DFT-PBE predicts that trigonal PbSiCSn (No. 156) has a volume of 22.6 Å³ per atom.
DFT-PBEsol gives hexagonal SnGa₂NiO₆ (No. 187) a volume of 11.1 Å³ per atom.
DFT-PBE gives tetragonal NbHfSrBaO₆ (No. 131) a volume of 14.1 Å³ per atom.
Experiment gives unstrained Lu2Si2O7 (C2/m) a volume of 12.51 Å³/atom (293 K, diffraction). SevenNet-l3i5 (machine-learned potential) gives monoclinic Lu₂Si₂O₇ (No. 12) (+3% biaxial strain in the (001) plane) a volume of 13.0 Å³ per atom.